Computed values

Q: What does DSH give for CrCaNaH<sub>6</sub> (F-43m)?
A: The calculated largest gap near E<sub>F</sub> is 5.310 eV, the calculated gap between the highest occupied and lowest unoccupied levels is 5.310 eV and the maximum spin magnetic moment on a single atom is 2.392 Bohr magnetons.

Q: What does DFT-PBEsol give for a Ge dopant on a Ga site in ordered Ga<sub>0.2</sub>Al<sub>0.8</sub>P<sub>0.4</sub>As<sub>0.6</sub> (R3m) (sublattice concentration 1/4)?
A: The calculated largest gap near E<sub>F</sub> is 0.785 eV and the calculated gap between the highest occupied and lowest unoccupied levels is 0.000 eV.

Q: What does r2SCANh give for a neutral Ta antisite on the Al site in TaAlBa<sub>2</sub>O<sub>6</sub> (Fm-3m) (supercell of 40 atoms)?
A: The calculated largest gap near E<sub>F</sub> is 3.657 eV and the calculated gap between the highest occupied and lowest unoccupied levels is 0.000 eV.

Q: What does r2SCANh give for a Hf dopant on a Zr site in W<sub>2</sub>ZrO<sub>8</sub> (Pmn2<sub>1</sub>) (sublattice concentration 1/4)?
A: The calculated largest gap near E<sub>F</sub> is 4.818 eV and the calculated gap between the highest occupied and lowest unoccupied levels is 4.818 eV.
Experiment gives undoped W2ZrO8 (P213) a band gap of 4.0 eV.

Task: estimate the hybrid DFT (HSE06) result for a Te dopant on a Se site in PdSe<sub>2</sub> (P2<sub>1</sub>/c) (3.12% Te doping).
Answer: calculated largest gap near E<sub>F</sub> 1.099 eV and calculated gap between the highest occupied and lowest unoccupied levels 1.099 eV
When undoped PdSe2 (layered pentagonal, Pbca) is measured, the band gap is 0.5 eV (optical transmission and reflection).

Task: estimate the DD-r2SCANH result for a Co dopant on a Zr site in scheelite-type ZrGeO<sub>4</sub> (25% Co doping).
Answer: calculated largest gap near E<sub>F</sub> 3.299 eV, calculated gap between the highest occupied and lowest unoccupied levels 2.459 eV, total spin magnetic moment of the cell 5 Bohr magnetons and maximum spin magnetic moment on a single atom 3.420 Bohr magnetons

Task: estimate the r2SCAN+D3(BJ)-ATM result for Zn<sub>3</sub>PBrI<sub>2</sub> (Pm).
Answer: calculated largest gap near E<sub>F</sub> 2.219 eV and calculated gap between the highest occupied and lowest unoccupied levels 2.219 eV

Q: What does DFT-PBEsol give for Ga<sub>4</sub>In<sub>3</sub>P<sub>7</sub> (R3m)?
A: The calculated largest gap near E<sub>F</sub> is 0.733 eV and the calculated gap between the highest occupied and lowest unoccupied levels is 0.733 eV.

Q: What does N12 give for ordered In<sub>0.75</sub>Ga<sub>0.25</sub>S (P2/m)?
A: The calculated largest gap near E<sub>F</sub> is 1.624 eV and the calculated gap between the highest occupied and lowest unoccupied levels is 1.624 eV.

Task: estimate the r2SCAN0 result for ordered Mg<sub>0.5</sub>Zn<sub>0.5</sub>SiP<sub>2</sub> (I-4).
Answer: calculated largest gap near E<sub>F</sub> 2.827 eV and calculated gap between the highest occupied and lowest unoccupied levels 2.827 eV

Q: What does DFT-PBEsol give for a Sn dopant on a vanadium site in V<sub>2</sub>MgO<sub>6</sub> (C2/m) (sublattice concentration 1/12) (remark: doubtful: a label or description may not fit the structure that was computed)?
A: The calculated largest gap near E<sub>F</sub> is 2.372 eV and the calculated gap between the highest occupied and lowest unoccupied levels is 0.000 eV.

Task: estimate the hybrid DFT (HSE06) result for a Br dopant on a Se site (site 2 of 5) in ordered CdS<sub>0.375</sub>Se<sub>0.625</sub> (P3m1) (sublattice concentration 1/15) (remark: doubtful: differences from other cells or methods may come from unequal k-meshes, smearings or other settings).
Answer: calculated largest gap near E<sub>F</sub> 1.198 eV

Q: What does hybrid DFT (HSE06) give for Sn<sub>3</sub>TiSSe<sub>7</sub> (P3m1)?
A: The calculated largest gap near E<sub>F</sub> is 0.766 eV and the calculated gap between the highest occupied and lowest unoccupied levels is 0.766 eV.

Task: estimate the hybrid DFT (HSE06) result for an Au dopant on a Ga site in ZnGaInO<sub>4</sub> (R3m) (sublattice concentration 1/4).
Answer: calculated largest gap near E<sub>F</sub> 2.889 eV and calculated gap between the highest occupied and lowest unoccupied levels 2.889 eV
Experiment gives undoped ZnGaInO4 (R-3m) a band gap of 3.5 eV (single crystal).

Task: estimate the hybrid DFT (HSE06) result for a Ga dopant on a Cd site in ordered Mg<sub>0.25</sub>Cd<sub>0.25</sub>Zn<sub>0.5</sub>O (I-4) (sublattice concentration 1/5).
Answer: calculated largest gap near E<sub>F</sub> 2.326 eV and calculated gap between the highest occupied and lowest unoccupied levels 0.000 eV

Q: What does hybrid DFT (HSE06) give for a Ru dopant on an Ag site in delafossite AlAgO<sub>2</sub> (R-3m) (sublattice concentration 1/7) (remark: doubtful)?
A: The calculated largest gap near E<sub>F</sub> is 1.021 eV.
As measured, undoped AlAgO2 (R-3m) has an optical gap of 3.6 eV (powder, diffuse reflectance).

Task: estimate the DFT (LDA) result for a neutral Sr antisite on the Tl site (site 2 of 2) in SnTl<sub>2</sub>SrCl<sub>6</sub> (R3) (supercell of 30 atoms).
Answer: calculated largest gap near E<sub>F</sub> 1.927 eV and calculated gap between the highest occupied and lowest unoccupied levels 0.547 eV

Task: estimate the evGW0@PBEsol result for a P dopant on an As site in AlAg<sub>2</sub>AsS<sub>4</sub> (P1) (sublattice concentration 1/4) (remark: doubtful: the cells may differ in a second way, such as a distortion that only some of them made, so their differences needn't come from the stated change).
Answer: calculated largest gap near E<sub>F</sub> 2.098 eV and calculated gap between the highest occupied and lowest unoccupied levels 2.098 eV

Task: estimate the DFT-PBEsol result for ZrCs<sub>2</sub>Se<sub>3</sub> (Cmcm).
Answer: calculated largest gap near E<sub>F</sub> 1.221 eV and calculated gap between the highest occupied and lowest unoccupied levels 1.221 eV

Task: estimate the HSE06@PBE result for Sn<sub>2</sub>HfSiO<sub>8</sub> (Immm).
Answer: calculated largest gap near E<sub>F</sub> 3.968 eV and calculated gap between the highest occupied and lowest unoccupied levels 3.968 eV

Task: estimate the DFT (r2SCAN) result for a neutral vacant Pb site (site 1 of 5) in Sn<sub>2</sub>Pb<sub>5</sub>Se<sub>6</sub>Te (P1) (supercell of 28 atoms).
Answer: calculated largest gap near E<sub>F</sub> 0.393 eV and calculated gap between the highest occupied and lowest unoccupied levels 0.000 eV

Q: What does DFT (LDA) give for Nb substituting for Si in In2Si2O7 (Fd-3m) (1 in 8)?
A: The calculated largest gap near E<sub>F</sub> is 1.458 eV and the calculated gap between the highest occupied and lowest unoccupied levels is 0.000 eV.

Q: What does DFT-PBEsol give for a Na dopant on a Sn site in SnCa<sub>2</sub>O<sub>4</sub> (Pbam) (sublattice concentration 1/4)?
A: The calculated largest gap near E<sub>F</sub> is 2.755 eV and the calculated gap between the highest occupied and lowest unoccupied levels is 0.000 eV.
In experiments on undoped SnCa2O4 (Pbam), the band gap is 5.05 eV.

Task: estimate the HSE12 result for an atomically thin sheet of SnSSe.
Answer: calculated largest gap near E<sub>F</sub> 1.933 eV and calculated gap between the highest occupied and lowest unoccupied levels 1.933 eV

Task: estimate the mBJ result for a Ru dopant on a Si site in chalcopyrite ZnSiP<sub>2</sub> (I-42d) (10% Ru doping).
Answer: calculated largest gap near E<sub>F</sub> 1.137 eV and calculated gap between the highest occupied and lowest unoccupied levels 1.137 eV
In experiments on undoped ZnSiP2 (chalcopyrite, I-42d), the band gap is 2.07 eV (298 K, pseudodirect, possibly indirect).

Q: What does DFT (r2SCAN) give for Sc<sub>5</sub>Y<sub>3</sub>N<sub>8</sub> (C2/m)?
A: The calculated largest gap near E<sub>F</sub> is 0.411 eV and the calculated gap between the highest occupied and lowest unoccupied levels is 0.411 eV.

Q: What does DD-r2SCANH give for a Ti dopant on an Al site (site 2 of 3) in ordered In<sub>0.25</sub>Ga<sub>0.375</sub>Al<sub>0.375</sub>P (Pm) (sublattice concentration 1/6) (remark: doubtful)?
A: The calculated largest gap near E<sub>F</sub> is 1.308 eV.

Task: estimate the DFT (r2SCAN) result for a Hg dopant on a Zn site (site 3 of 3) in Zn<sub>7</sub>CaO<sub>8</sub> (P3m1) (14.3% Hg doping).
Answer: calculated largest gap near E<sub>F</sub> 0.839 eV and calculated gap between the highest occupied and lowest unoccupied levels 0.839 eV

Task: estimate the hybrid DFT (HSE06) result for tetragonal AgCsCl<sub>2</sub>.
Answer: calculated largest gap near E<sub>F</sub> 3.570 eV and calculated gap between the highest occupied and lowest unoccupied levels 3.570 eV
Experimentally, AgCsCl2 (Cmcm) has an optical gap of 4.17 eV (powder, UV-vis spectrum).

Q: What does PBE0 give for a neutral As vacancy in BaGeAs2O8 (C2/m) (36-atom cell)?
A: The calculated largest gap near E<sub>F</sub> is 3.816 eV, the calculated gap between the highest occupied and lowest unoccupied levels is 3.816 eV, the total spin magnetic moment of the cell is 1 Bohr magnetons and the maximum spin magnetic moment on a single atom is 0.746 Bohr magnetons.

Q: What does hybrid DFT (HSE06) give for an atomically thin sheet of RhSbS<sub>3</sub>?
A: The calculated largest gap near E<sub>F</sub> is 1.082 eV and the calculated gap between the highest occupied and lowest unoccupied levels is 1.082 eV.

Task: estimate the hybrid DFT (HSE06) result for a neutral P antisite on the As site (site 2 of 3) in Al<sub>2</sub>In<sub>4</sub>P<sub>3</sub>As<sub>3</sub> (R3) (supercell of 24 atoms).
Answer: calculated largest gap near E<sub>F</sub> 1.424 eV and calculated gap between the highest occupied and lowest unoccupied levels 1.424 eV